DFT results

## tetragonal Ga$_{2}$CuIr$_{2}$FeTi$_{2}$ (space group P$\bar{4}$m2, No. 115)
MACE-MPA-0 (machine-learned potential) results
shear modulus (VRH average): 59.51 GPa
E$_{Hill}$: 161.2 GPa
C11: 298.2 GPa
C12: 93.27 GPa
C13: 167.5 GPa
C33: 212.4 GPa

## GeSn8C (space group R3m)
MACE-MPA-0 (machine-learned potential) results
shear modulus (VRH average): 12.25 GPa
E$_{Hill}$: 33.48 GPa
C11: 56.86 GPa
C12: 33.27 GPa
C13: 30.35 GPa
C33: 76.03 GPa

## rhombohedral HgSbAs (space group R3m, No. 160)
PET-OMat-S (machine-learned potential) results
remark: doubtful: it relaxed to a cell whose proportions differ from the given one's by over 8%
shear modulus (VRH average): 9.05 GPa
E$_{Hill}$: 22.52 GPa
C11: 48.24 GPa
C12: 16.02 GPa
C13: 8.71 GPa
C33: 10.19 GPa

## monoclinic Mg$_{3}$PBr$_{3}$ (space group Pm, No. 6)
vdW-DF2 results
shear modulus (VRH average): 9.57 GPa
E$_{Hill}$: 24.79 GPa
Hill-averaged Poisson ratio: 0.296
speed of sound (longitudinal, polycrystalline): 3.543 km s⁻¹
transverse elastic wave velocity in the polycrystal: 1.908 km s⁻¹

## rhombohedral Zn$_{4}$Cd$_{3}$Se$_{7}$ (space group R3, No. 146)
Stillinger-Weber (force field) results
shear modulus (VRH average): 30.02 GPa
E$_{Hill}$: 77.43 GPa
C11: 104.3 GPa
C12: 41.61 GPa
C13: 38.40 GPa
C33: 106.6 GPa

## monoclinic Al$_{2}$GaInN$_{4}$ (space group Cm, No. 8)
GGA-PBEsol results
shear modulus (VRH average): 91.43 GPa
E$_{Hill}$: 234.2 GPa
Hill-averaged Poisson ratio: 0.281
Vickers hardness predicted by an empirical model: 13.81 GPa
speed of sound (longitudinal, polycrystalline): 7.635 km s⁻¹

## trigonal Pd$_{2}$CoSi$_{6}$ (space group P$\bar{3}$m1, No. 164)
PET-OMat-S (machine-learned potential) results
remark: doubtful: it relaxed to a cell whose proportions differ from the given one's by over 8%
shear modulus (VRH average): 38.60 GPa
E$_{Hill}$: 105.7 GPa
C11: 197.4 GPa
C12: 106.2 GPa
C13: 110.0 GPa
C33: 166.8 GPa

## monoclinic Zr$_{3}$N$_{4}$ (space group C2/m, No. 12)
PET-OMAD-S (machine-learned potential) results
shear modulus (VRH average): 113.8 GPa
E$_{Hill}$: 283.9 GPa
Hill-averaged Poisson ratio: 0.248
speed of sound (longitudinal, polycrystalline): 7.595 km s⁻¹
transverse elastic wave velocity in the polycrystal: 4.397 km s⁻¹
Debye temperature Θ$_{D}$ from the average sound velocity: 613.4 K
experiment: Zr3N4 (Pnma): Young's modulus = 171.5 GPa (film, mean of five paired hardness and modulus readings)

## Cs3TaSe2Po2 (space group Fmm2)
PET-MAD-S 1.6 (machine-learned potential) results
shear modulus (VRH average): 4.49 GPa
E$_{Hill}$: 12.09 GPa
Hill-averaged Poisson ratio: 0.344
speed of sound (longitudinal, polycrystalline): 1.900 km s⁻¹
transverse elastic wave velocity in the polycrystal: 0.925 km s⁻¹
Debye temperature Θ$_{D}$ from the average sound velocity: 86.58 K

## rhombohedral ZnMgBa$_{6}$Se$_{8}$ (space group R32, No. 155)
MACE-MPA-0 (machine-learned potential) results
shear modulus (VRH average): 19.24 GPa
E$_{Hill}$: 48.80 GPa
C11: 68.20 GPa
C12: 23.68 GPa
C13: 18.98 GPa
C33: 57.78 GPa

## AgCu2GaO4 (space group I-42m)
SevenNet-0 (machine-learned potential) results
shear modulus (VRH average): 19.88 GPa
E$_{Hill}$: 55.74 GPa
C11: 186.5 GPa
C12: 142.5 GPa
C13: 101.0 GPa
C33: 76.89 GPa

## hexagonal PtZrGe (space group P6$_{3}$mc, No. 186)
PET-OMAD-S (machine-learned potential) results
shear modulus (VRH average): 58.37 GPa
E$_{Hill}$: 154.7 GPa
C11: 245.8 GPa
C12: 159.9 GPa
C13: 91.26 GPa
C33: 189.8 GPa

## SrPb2SnO (space group P4/mmm)
GGA-PBEsol results
shear modulus (VRH average): 30.81 GPa
E$_{Hill}$: 78.35 GPa
C11: 104.5 GPa
C12: 29.06 GPa
C13: 30.70 GPa
C33: 126.4 GPa

## orthorhombic Au$_{2}$Pd$_{8}$FeCr (space group Fmmm, No. 69)
PET-OMat-S (machine-learned potential) results
remark: not the ground state
shear modulus (VRH average): 47.48 GPa
E$_{Hill}$: 127.4 GPa
largest normal-mode wavenumber at the simulation cell's Brillouin-zone center: 206.5 1/cm
ΔH$_{mix}$ relative to FePd$_{4}$Au (Pmmm) and CrPd$_{4}$Au (Pmmm): 2.576 meV per atom
Hill-averaged Poisson ratio: 0.342
speed of sound (longitudinal, polycrystalline): 4.021 km s⁻¹

## CrB4 (space group Pnnm)
PET-OMAD-S (machine-learned potential) results
shear modulus (VRH average): 246.1 GPa
E$_{Hill}$: 563.0 GPa
largest normal-mode wavenumber at the simulation cell's Brillouin-zone center: 923.4 1/cm
Hill-averaged Poisson ratio: 0.144
speed of sound (longitudinal, polycrystalline): 11.62 km s⁻¹
transverse elastic wave velocity in the polycrystal: 7.493 km s⁻¹

## MgCu2SiTe4 (space group I-42m)
PET-OMat-S (machine-learned potential) results
shear modulus (VRH average): 19.55 GPa
E$_{Hill}$: 51.65 GPa
C11: 65.61 GPa
C12: 40.39 GPa
C13: 40.18 GPa
C33: 60.08 GPa

## tetragonal InSbS$_{4}$ (space group I$\bar{4}$, No. 82)
PET-OMat-S (machine-learned potential) results
shear modulus (VRH average): 5.83 GPa
E$_{Hill}$: 14.74 GPa
C11: 18.14 GPa
C12: 1.17 GPa
C13: 11.09 GPa
C33: 19.97 GPa

## Ti2CuNi3Al2 (space group P-4m2)
MACE-MPA-0 (machine-learned potential) results
shear modulus (VRH average): 56.31 GPa
E$_{Hill}$: 150.2 GPa
C11: 254.4 GPa
C12: 64.96 GPa
C13: 132.0 GPa
C33: 186.1 GPa

## Cd4S2SeTe (space group Cm)
Stillinger-Weber (force field) results
shear modulus (VRH average): 31.14 GPa
E$_{Hill}$: 78.29 GPa
Hill-averaged Poisson ratio: 0.257
speed of sound (longitudinal, polycrystalline): 4.197 km s⁻¹
transverse elastic wave velocity in the polycrystal: 2.400 km s⁻¹
Debye temperature Θ$_{D}$ from the average sound velocity: 262.6 K

## hexagonal Lu$_{2}$CS (space group P6$_{3}$/mmc, No. 194)
PET-MAD-S 1.6 (machine-learned potential) results
shear modulus (VRH average): 94.18 GPa
E$_{Hill}$: 221.0 GPa
C11: 233.2 GPa
C12: 49.95 GPa
C13: 48.20 GPa
C33: 256.8 GPa

## Ta2W3Mo4 (space group P-3m1)
MACE-MPA-0 (machine-learned potential) results
shear modulus (VRH average): 126.4 GPa
E$_{Hill}$: 336.7 GPa
C11: 494.3 GPa
C12: 244.2 GPa
C13: 267.3 GPa
C33: 467.2 GPa

## tetragonal AgVTi$_{2}$ (space group P4$_{2}$/mmc, No. 131)
PET-MAD-S 1.6 (machine-learned potential) results
shear modulus (VRH average): 52.04 GPa
E$_{Hill}$: 137.8 GPa
C11: 222.1 GPa
C12: 77.85 GPa
C13: 82.11 GPa
C33: 246.4 GPa

## rhombohedral Mg$_{2}$NBr (space group R$\bar{3}$m, No. 166)
PET-OMat-S+D3(BJ) (machine-learned potential) results
shear modulus (VRH average): 56.67 GPa
E$_{Hill}$: 138.6 GPa
C11: 211.9 GPa
C12: 43.52 GPa
C13: 24.84 GPa
C33: 153.6 GPa

## triclinic AlTlCu$_{2}$Se$_{2}$S$_{2}$ (space group P1, No. 1)
SevenNet-l3i5 (machine-learned potential) results
shear modulus (VRH average): 19.53 GPa
E$_{Hill}$: 53.06 GPa
largest normal-mode wavenumber at the simulation cell's Brillouin-zone center: 394.6 1/cm
ΔH$_{mix}$ relative to Cu$_{2}$TlAlSe$_{4}$ (I$\bar{4}$) and Cu$_{2}$TlAlS$_{4}$ (I$\bar{4}$): -0.747 meV per atom
Hill-averaged Poisson ratio: 0.359
speed of sound (longitudinal, polycrystalline): 4.057 km s⁻¹

## rhombohedral PbAgP (space group R3m, No. 160)
SOGGA results
shear modulus (VRH average): 12.76 GPa
E$_{Hill}$: 34.80 GPa
C11: 56.02 GPa
C12: 18.06 GPa
C13: 25.73 GPa

## tetragonal ZrSrO$_{2}$Se (space group P4mm, No. 99)
PET-OMAD-S (machine-learned potential) results
shear modulus (VRH average): 32.92 GPa
E$_{Hill}$: 88.06 GPa
C11: 184.8 GPa
C12: 61.19 GPa
C13: 67.44 GPa
C33: 94.46 GPa

## Rb2LaBiTe2S2 (space group P2/m)
PET-OMAD-S (machine-learned potential) results
shear modulus (VRH average): 14.61 GPa
E$_{Hill}$: 37.38 GPa
largest normal-mode wavenumber at the simulation cell's Brillouin-zone center: 187.7 1/cm
Hill-averaged Poisson ratio: 0.279
speed of sound (longitudinal, polycrystalline): 3.075 km s⁻¹
transverse elastic wave velocity in the polycrystal: 1.703 km s⁻¹

## orthorhombic MoTiCN (space group Pmm2, No. 25)
MACE-MPA-0 (machine-learned potential) results
shear modulus (VRH average): 119.0 GPa
E$_{Hill}$: 318.5 GPa
Hill-averaged Poisson ratio: 0.338
speed of sound (longitudinal, polycrystalline): 8.346 km s⁻¹
transverse elastic wave velocity in the polycrystal: 4.130 km s⁻¹
Debye temperature Θ$_{D}$ from the average sound velocity: 638.5 K

## tetragonal Bi$_{2}$Ca$_{5}$O$_{2}$ (space group P4/mmm, No. 123)
MACE-MPA-0 (machine-learned potential) results
shear modulus (VRH average): 28.65 GPa
E$_{Hill}$: 70.75 GPa
C11: 68.06 GPa
C12: 44.23 GPa
C13: 22.44 GPa
C33: 85.75 GPa

## TaSi3C4 (space group R3m)
PET-OMAD-S (machine-learned potential) results
remark: doubtful: the cell is unstable against strain in DFT
shear modulus (VRH average): 101.4 GPa
E$_{Hill}$: 261.5 GPa
C11: 402.0 GPa
C12: 96.54 GPa
C13: 105.0 GPa
C33: 449.2 GPa

## cubic ZrBa$_{2}$GeO$_{6}$ (space group Fm$\bar{3}$m, No. 225)
r²SCAN results
shear modulus (VRH average): 107.3 GPa
E$_{Hill}$: 267.3 GPa
C11: 297.6 GPa
C12: 113.8 GPa
C44: 118.9 GPa

## Cd4SnTe5 (space group I4/mmm)
PET-OMat-S (machine-learned potential) results
shear modulus (VRH average): 20.38 GPa
E$_{Hill}$: 52.92 GPa
C11: 68.22 GPa
C12: 34.20 GPa
C13: 27.42 GPa
C33: 78.41 GPa